Computed values

* CsRbCd2P2 (cesium rubidium cadmium phosphide) in P-3m1, #164, (11-20) surface plane, d_slab = 6.6 Å: HSE06 theoretical Eg (direct) 1.322 eV
* Cs2Cu3HfF12 (cesium copper hafnium fluoride) in R-3m, #166, neutral native fluorine interstitial, supercell size: 36 atoms: HSE12s (remark: not the ground state; doubtful: the result may have an error that comes from the set-up or the analysis) theoretical largest gap near EF 3.062 eV
* Ag2SiTe3 in Cmc21, (010) surface, 7.6 Å film: PBEsol valence band maximum below the vacuum level 5.0 eV
* Mg-Ni-In compound MgNi2In4 in R-3m, #166: HSE12s mean density of states in a window of roughly ±0.2 eV centred on EF 0.380 states/eV per atom
* Pb2SSe in Fmmm, (100) surface, 10.6 Å film: HSE06 theoretical Eg (direct) 0.557 eV; vs experimental value: bulk PbS0.5Se0.5 (alloy, Fm-3m): band gap = 0.33 eV (300 K)
* Ba-Rh-Pd-Ga compound BaRhPd2Ga4 in R-3m, #166: GAM mean density of states in a window of roughly ±0.2 eV centred on EF 0.507 states/eV per atom
* LaRhGe (lanthanum rhodium germanide) in I4_1md, #109: r2SCAN+D3(BJ)-ATM+SOC mean density of states in a window of roughly ±0.2 eV centred on EF 0.540 states/eV per atom
* AgScBaS2Se in Cmcm, #63, (110) surface plane, d_slab = 7.7 Å: MACE-MPA-0 (machine-learned potential) surface energy γ 0.4 J/m^2
* Sr-Sn compound Sr5Sn2, (001) slab, approximately 8 Å thick, with Pb on the outermost Sn sites: PBEsol valence band maximum below the vacuum level 3.0 eV
* HgPo in P3121: r2SCAN (remark: without LO-TO splitting) ω_max(Γ) 147 cm-1
* copper germanium sulphide (Cu2GeS3) in Imm2, #44, silicon at the sulfur position (next to 2 Cu and 2 Ge), 1-in-15 replacement: LDA mean density of states in a window of roughly ±0.4 eV centred on EF 0.250 states/eV per atom
* Hf2Zr2VSe10 (hafnium zirconium vanadium selenide) in C2/m, #12: rVV10 mean density of states in a window of roughly ±0.4 eV centred on EF 0.337 states/eV per atom, spin polarisation in the vicinity of the Fermi level 60.77 %, highest spin magnetic moment among all atomic sites 1.332 μB
* Au5Ag in Cmmm, (010) surface, 12.4 Å film: PBEsol+D3(BJ) workfunction 4.9 eV
* Zn-Sn-Bi compound ZnSnBi2 in I-42d, #122: PET-OMat-S (machine-learned potential) G_Hill 14.47 GPa, polycrystalline Young's modulus (Hill) 38.11 GPa, elastic modulus C11 44.86 GPa, elastic modulus C12 29.02 GPa, elastic modulus C13 29.25 GPa, elastic modulus C33 47.34 GPa
* Sr-Al compound Sr3Al11 in Immm, #71, neutral vacant aluminum site (6-fold site), Al-rich limit, 42-atom supercell: PBEsol defect formation energy 1.0 eV
* Sc2SbAsO8 in P-1, #2: r2SCAN average distance d_avg from As to the 6 nearest atoms 1.854 Å